{"formula": "Ca5Fe2Sb6", "sg": "Pbam", "xc": "DFT-PBE", "average volume per atom [Å³ per atom]": 29}
{"formula": "elemental gallium-I", "case": "-1% uniaxial strain parallel to [010]", "expt.": "unstrained Ga (Cmce): volume = 19.59 Å³/atom (diffraction)", "xc": "PET-OMat-S (machine-learned potential)", "average volume per atom [Å³ per atom]": 20}